First-principles data

Mo2N [I41/amd, #141], +1.2% (001) biaxial strain by PET-OMAD-S (machine-learned potential) -> volume 11.9 Å³/atom; vs experiment: unstrained Mo2N (I41/amd): volume 11.76 Å³/atom (diffraction)
CsCl-type PdIn by PBEsol -> density of states within about 0.2 eV of the Fermi level 0.348 states/eV per atom, mean Fermi velocity 10.02 10⁵ m/s, shear modulus (Hill average) 33.36 GPa, Young's modulus (Hill average) 92.59 GPa, elastic constant C11 157.2 GPa, elastic constant C12 127.7 GPa
Ba2TiSnO6 [Fm-3m, #225] by LDA -> volume 13.1 Å³/atom
ferroelectric orthorhombic ZrO2, under uniaxial strain of +1.6% in the [001] direction, other dimensions fixed by PBE (remark: doubtful) -> mean electron effective mass 1.91 m_e
paraelectric LiNbO3 by PBE0@PBE -> computed band gap 5.13 eV; vs experiment: LiNbO3 (R3c): band gap 4.0 eV (approximate value)
SnPtTe4 [C2/m] by r2SCAN+rVV10 -> density of states at the Fermi level 0.380 states/eV per atom
AuScSe2 [P3m1, #156], in the unit cell of AuInSe2 by PBEsol -> mean distance to the nearest neighbour 2.583 Å, mean distance from the Sc site to its 4 nearest neighbours 2.631 Å
GeSiO4 [Fmmm], at 4 GPa by GLLB-SC (remark: doubtful) -> hole mass (harmonic mean over directions) 2.136 m_e
Ag2Cu3NiSn2 [R3m] by r²SCAN -> density of states within about 0.2 eV of the Fermi level 0.312 states/eV per atom
HfNb2Mo3N6 [P-6m2, #187], P-6m2 ordered phase, 33% dissimilar pairs by LAK -> density of states within about 0.4 eV of the Fermi level 0.436 states/eV per atom
ordered In0.5Ga0.5As [P3m1, #156], +0.75% (11-20) biaxial strain by PBEsol -> energy relative to the unstrained cell 0.929 meV/atom, mean in-plane stress, positive in tension 0.892 GPa
CrTiNbN3 [P-3m1, #164] by PBEsol -> lattice constant a 3.009 Å, lattice constant c 14.41 Å, density 6.903 g/cm³, mean distance to the nearest neighbour 2.096 Å
FePd [P3m1, #156] by vdW-DF-C09 -> density of states within about 0.2 eV of the Fermi level 1.012 states/eV per atom, mean Fermi velocity 2.791 10⁵ m/s, spin polarisation near the Fermi level -69.02 %, largest spin moment on one atom 2.842 μB; vs experiment: FePd (CuAu type, P4/mmm): ordered moment 2.9 μB (for Fe, ordered state)
forsterite (Mg2SiO4), P = 4.5 GPa by PBEsol -> lattice constant a 10.05 Å, lattice constant b 5.912 Å, lattice constant c 4.727 Å, density 3.328 g/cm³, mean distance to the nearest neighbour 1.752 Å, shortest distance from Mg to its first shell of neighbours 2.017 Å; vs experiment: Mg2SiO4 (Pnma): a = 10.207, b = 5.984, c = 4.754 Å (diffraction, on the paper's own axes); Mg2SiO4 (Pnma) at ambient pressure: density 3.2 g/cm³ (theoretical density)
CoPdNi2Si8 [Cm, #8], +1.6% (001) biaxial strain, out-of-plane dimension fixed by MACE-MPA-0 (machine-learned potential) -> energy relative to the unstrained cell 6.962 meV/atom, mean in-plane stress, positive in tension 4.765 GPa
K2CuMnF6 [Fm-3m] by PBEsol -> volume 13.5 Å³/atom